Calculated properties

Experiment gives SiP (Cmc21) a formation enthalpy of -61.9 kJ/mol (298 K). We ran revTPSS on orthorhombic SiP (Cmc21) and found that its formation enthalpy is -0.18 eV per atom. When ZnSnP2 (I-42d) is measured, a = 5.65, c = 11.3 Å (chalcopyrite, 298 K). We ran r2SCANh on chalcopyrite zinc tin phosphide and found that its unit-cell parameter a is 5.645 Å and its cell length c is 11.305 Å. In experiments on ZrSe2 (P-3m1), a = 3.8 Å (CdI2 type). We ran PBE on 1T-ZrSe2 (P-3m1) and found that its unit-cell parameter a is 3.799 Å and its cell length c is 6.911 Å. When Pb3(B3O7)(NO3) (Pnma) is measured, a = 10.348, b = 7.891, c = 11.212 Å (293 K, diffraction, on the paper's own axes). We ran HSE06 on orthorhombic Pb3(B3O7)(NO3) (Pnma, no. 62) and found that its unit-cell parameter a is 10.510 Å, its lattice constant b is 8.049 Å and its cell length c is 11.258 Å. As measured, Ba(IO3)2·H2O (C2/c) has a formation enthalpy of -1337 kJ/mol for Ba(IO3)2(H2O) (monoclinic, 298 K). We ran r2SCAN+rVV10 on Ba(IO3)2·H2O (C2/c) and found that its formation enthalpy is -1.17 eV per atom. Experimentally, Na2CdGe2Se6 (Cc) has a volume of 27.11 Å³/atom (296 K, diffraction). When monoclinic Na2CdGe2Se6 (Cc, no. 9) is calculated with optB86b-vdW, the cell volume per atom is 27.5 Å³/atom. When scandium aluminate perovskite is calculated with r2SCAN, the formation enthalpy is -3.57 eV per atom. As measured, CdSe (P63mc) has a bulk modulus of 53 GPa. We ran AFQMC, under hydrostatic pressure on wurtzite cadmium selenide (P6_3mc, no. 186) (r2SCAN+rVV10 optimized structure) (remark: in a supercell of 12 atoms, carried to the infinite crystal by the RPA) and found that its bulk modulus B is 59 GPa. We ran B3LYP on ZrGeO4 (I41/a) and found that its polycrystalline shear modulus G is 95.6 GPa, its E_iso is 250 GPa, its isotropic transverse contraction ratio is 0.306, its elastic tensor component C11 is 408 GPa, its elastic tensor component C12 is 171 GPa and its elastic tensor component C13 is 132 GPa. Experiment gives IrO2 (P42/mnm) a formation enthalpy of -241.5 kJ/mol (298 K). We ran r2SCANh on rutile-type iridium oxide and found that its formation enthalpy is -0.92 eV per atom. When Co3Al2Si3O12 (Ia-3d) is calculated with r2SCAN+rVV10, the elastic tensor component C33 is 327 GPa, the elastic tensor component C44 is 95.1 GPa and the elastic tensor component C66 is 95.1 GPa. In the lab, V2AlC (P63/mmc) shows a = 2.914, c = 13.19 Å (211 MAX phase). We ran BLYP on V2AlC MAX phase (P63/mmc) and found that its unit-cell parameter a is 2.951 Å and its cell length c is 13.175 Å.